First-principles data

## WMo3Te8 [Imm2, #44]
rev-vdW-DF2 results
volume: 25.4 Å³/atom

## CuMnSb [I-4m2, #119]
GGA-PBE results
volume: 18.8 Å³/atom

## In2TeS [Fmmm, #69], pressurized to 4 GPa
GGA-PBEsol results
volume: 24.7 Å³/atom

## ZrPtS4 [P2/m, #10], +2.4% axial strain in the [010] direction
MACE-MPA-0+D3(BJ) (machine-learned potential) results
volume: 20.5 Å³/atom

## alpha-titanium [P63/mmc, #194], ε_biax = -1% in the (0001) plane
MEAM (force field) results
volume: 17.1 Å³/atom
experimental value: unstrained Ti (P63/mmc): volume = 17.66 Å³/atom (diffraction)

## zinc-blende GaAs [F-43m], -1% biaxial strain in the (110) plane
PBE+D4 results
volume: 22.6 Å³/atom
experimental value: unstrained GaAs (F-43m): volume = 22.59 Å³/atom (diffraction)

## YCo2Ge2 [I4/mmm]
SCAN results
volume: 15.3 Å³/atom

## Zr2Cd [I4/mmm]
GGA-PBE results
volume: 22.4 Å³/atom

## Sn2SSe [R-3m, #166]
GGA-PBEsol results
volume: 25.0 Å³/atom

## cobalt aluminide [P63/mmc, #194], ferromagnetic configuration
DFT-LDA results
volume: 11.5 Å³/atom

## rock-salt CaO [Fm-3m], at 0.5 GPa
PW91 results
volume: 14.0 Å³/atom
experimental value: CaO (Fm-3m) at ambient pressure: volume = 13.97 Å³/atom (293 K, diffraction)

## FeTaO4 [P21/c], +2.4% uniaxial strain along [100]
GGA-PBE results
volume: 11.5 Å³/atom

## ZrSi4N5 [R-3m, #166]
GGA-PBE results
volume: 10.5 Å³/atom

## sodium cuprate(III) [Cmc21, #36]
r²SCAN results
volume: 11.8 Å³/atom
experimental value: NaCuO2 (C2/m): volume = 11.45 Å³/atom (diffraction)

## cadmium tin phosphide [P3m1, #156], +1.5% axial strain in the [11-20] direction
GGA-PBEsol results
volume: 25.4 Å³/atom

## tantala [Pmm2, #25]
PET-OMat-S+D3(BJ) (machine-learned potential) results
volume: 12.6 Å³/atom
experimental value: Ta2O5 (Pmmm): volume = 12.73 Å³/atom (diffraction)

## molybdenum sulfide selenide [C2/m, #12], ε_biax = +2% in the (100) plane
PET-OMat-S+D3(BJ) (machine-learned potential) results
volume: 19.2 Å³/atom

## ReSSe [R3m, #160]
r²SCAN+rVV10 results
volume: 19.0 Å³/atom

## NaNbO2 [P63/mmc, #194]
MACE-MPA-0 (machine-learned potential) results
volume: 11.3 Å³/atom
experimental value: volume = 11.01 Å³/atom (diffraction)

## Sr2SnTiO6 [I4/m, #87]
r²SCAN results
volume: 12.6 Å³/atom

## Ag3Cd [Pnnm, #58]
GGA-PBEsol results
volume: 17.3 Å³/atom

## NaSc2NbO6 [P4mm, #99]
DFT-LDA results
volume: 12.5 Å³/atom

## BaZrSn2O7 [Imma]
GGA-PBE results
volume: 14.1 Å³/atom

## ZrVC2 [C2/m, #12], -0.8% axial strain in the [100] direction
r²SCAN results
volume: 11.0 Å³/atom

## TaNbN2 [Imm2, #44]
PET-MAD-S 1.6+D3(BJ) (machine-learned potential) results
volume: 10.7 Å³/atom

## CdMnTe2 [Pmn21, #31]
MACE-MPA-0 (machine-learned potential) results
remark: not the ground state
volume: 35.0 Å³/atom

## rhombohedral Sb [R-3m]
vdW-DF-C09 results
volume: 30.9 Å³/atom
experimental value: volume = 30.20 Å³/atom (diffraction)

## indium monosulfide [P63mc, #186]
PET-OMat-S+D3(BJ) (machine-learned potential) results
volume: 26.2 Å³/atom
experimental value: InS (Pnnm): volume = 23.29 Å³/atom (diffraction)

## In6PAs5 [P3m1, #156]
GFN1-xTB (tight binding) results
volume: 27.8 Å³/atom

## AuHgPb8 [C222, #21], ε_biax = -1.5% in the (010) plane
GGA-PBE results
volume: 30.8 Å³/atom

## Mo2SSeTe2 [P3m1, #156]
DFT-LDA results
volume: 20.7 Å³/atom

## MgRh2Sn [Fm-3m, #225]
SevenNet-l3i5 (machine-learned potential) results
volume: 16.0 Å³/atom